At the mBJ level, a zinc-on-copper substitution in RbCuTe (rubidium copper telluride) [P4/nmm, No. 129] (biaxial ε_∥ = +1% on (001), 25% Zn) shows a theoretical widest gap near the Fermi level of 0.798 eV and a theoretical gap between filled and empty levels of 0.000 eV.
At the PBEsol+D3 level, a fluorine-on-oxygen substitution (site 3 of 8) in LiCuPO4 [P-1, No. 2] (1 out of 16) shows a theoretical widest gap near the Fermi level of 2.540 eV and a theoretical gap between filled and empty levels of 0.000 eV.
According to MS2, Ga substituting for Al in CuAlTe2 [I-42d] (1 in 8) has a theoretical widest gap near the Fermi level of 1.100 eV and a theoretical gap between filled and empty levels of 1.100 eV. Measurements on undoped CuAlTe2 (chalcopyrite, I-42d) find a band gap of 2.06 eV (300 K).
According to HSE06@PBE, In4Se3S [P3m1, No. 156] has a theoretical widest gap near the Fermi level of 0.994 eV and a theoretical gap between filled and empty levels of 0.994 eV.
At the PBEsol level, a mercury-on-indium substitution in Y2Sc2InN5 (yttrium scandium indium nitride) [R3m, No. 160] (1 out of 4) shows a theoretical widest gap near the Fermi level of 0.525 eV and a theoretical gap between filled and empty levels of 0.000 eV.
According to PBE, Ga3AlP4 (gallium aluminum phosphide) [Pmm2, No. 25] has a theoretical widest gap near the Fermi level of 1.631 eV and a theoretical gap between filled and empty levels of 1.631 eV.
At the MS2 level, Ge2As2Te5 [P-3m1, No. 164] shows a theoretical widest gap near the Fermi level of 0.327 eV and a theoretical gap between filled and empty levels of 0.327 eV.
According to MS2, a nanosheet of BP has a theoretical widest gap near the Fermi level of 1.216 eV and a theoretical gap between filled and empty levels of 1.216 eV.
According to rSCAN, a neutral H interstitial in NbO2 [I41/a] (24-atom cell) has a theoretical widest gap near the Fermi level of 0.311 eV and a theoretical gap between filled and empty levels of 0.000 eV. Measurements on NbO2 (distorted rutile, body-centred tetragonal, I41/a) find a band gap of 0.88 eV (film, resistance versus temperature).
According to HSE06, La substituting for Y (site 2 of 3) in Y3ScO6 [R3] (1 in 9) has a theoretical widest gap near the Fermi level of 5.948 eV and a theoretical gap between filled and empty levels of 5.948 eV.
According to GFN1-xTB (tight binding), a nitrogen-on-carbon substitution (site 6 of 6) in PbSi5C6 [P3m1, No. 156] (with 4.17% nitrogen) has a theoretical widest gap near the Fermi level of 1.153 eV and a theoretical gap between filled and empty levels of 0.000 eV.
According to mBJ, a chlorine-on-sulfur substitution in wurtzite ZnS (1 out of 18) has a theoretical widest gap near the Fermi level of 3.610 eV and a theoretical gap between filled and empty levels of 0.000 eV. In experiments on undoped ZnS (2H, P63mc), the band gap is 3.91 eV (2 K, gap at Gamma).
According to HSE06, Sn3S2Se4 [P3m1] has a theoretical widest gap near the Fermi level of 1.276 eV and a theoretical gap between filled and empty levels of 1.276 eV.
At the LDA level, an antimony-on-bismuth substitution (next to 2 Li and 9 Na) in Na3Li3Bi2 intermetallic [P-6m2, No. 187] (1 out of 6) shows a theoretical widest gap near the Fermi level of 0.215 eV and a theoretical gap between filled and empty levels of 0.215 eV.
At the r2SCAN+D3(BJ) level, a cadmium-on-aluminum substitution in CuAu-I AlGaAs2 (1 out of 8) shows a theoretical widest gap near the Fermi level of 1.277 eV and a theoretical gap between filled and empty levels of 0.000 eV.
At the HSE06@PBE level, a neutral Mg-on-Zn antisite (site 1 of 3) in Mg2CdZn3S6 [P3m1] (36-atom cell) shows a theoretical widest gap near the Fermi level of 3.038 eV and a theoretical gap between filled and empty levels of 3.038 eV.
According to HSE06, a neutral Se-on-S antisite in a sheet of MoSSe (36-atom cell) has a theoretical widest gap near the Fermi level of 2.119 eV and a theoretical gap between filled and empty levels of 2.119 eV.
At the PBEsol+D3(BJ) level, an aluminum-on-tin substitution in rutile SnO2 [P42/mnm, No. 136] (1 out of 8) shows a theoretical widest gap near the Fermi level of 1.142 eV and a theoretical gap between filled and empty levels of 0.000 eV. In experiments on undoped SnO2 (P42/mnm), the band gap is 3.6 eV (300 K, optical).
According to GFN1-xTB (tight binding), an oxygen-on-nitrogen substitution in willemite-II Si3N4 [I-43d, No. 220] (with 12.5% oxygen) has a theoretical widest gap near the Fermi level of 3.590 eV and a theoretical gap between filled and empty levels of 0.000 eV. In the lab, undoped Si3N4 (amorphous) shows a band gap of 5.0 eV (approximate value).
According to HSEsol, a silicon-on-nitrogen substitution (site 1 of 3) in Al4N3P [Pm, No. 6] (+1.5% biaxial strain in the (001) plane (indexed on the ordered cell), 1 in 12) has a theoretical widest gap near the Fermi level of 1.267 eV and a theoretical gap between filled and empty levels of 0.000 eV.
According to PBEsol, the neutral fluorine interstitial in HfTiO4 (hafnium titanium oxide) [P21/m, No. 11] (24-site supercell) has a theoretical widest gap near the Fermi level of 3.370 eV and a theoretical gap between filled and empty levels of 0.000 eV. In experiments on HfTiO4 (orthorhombic, Pbcn), the optical gap is 3.42 eV (film, as deposited, indirect allowed transition, XPS Hf:Ti 0.48:0.52, optical absorption).
According to HSE06@PBE, a neutral S vacancy in a sheet of SnS2 (36-atom cell) has a theoretical widest gap near the Fermi level of 1.384 eV and a theoretical gap between filled and empty levels of 1.384 eV.
According to HSE06@PBE, a neutral missing oxygen atom (next to 1 Si and 2 Sn) in SnSiO4 [Cmmm, No. 65] (24-atom simulation cell, +1.5% equibiaxial strain parallel to (001), a {001} plane of the underlying tetragonal lattice) has a theoretical widest gap near the Fermi level of 3.359 eV and a theoretical gap between filled and empty levels of 3.359 eV.
According to PBE, GeSi5N8 [I-4, No. 82] has a theoretical widest gap near the Fermi level of 3.553 eV and a theoretical gap between filled and empty levels of 3.553 eV.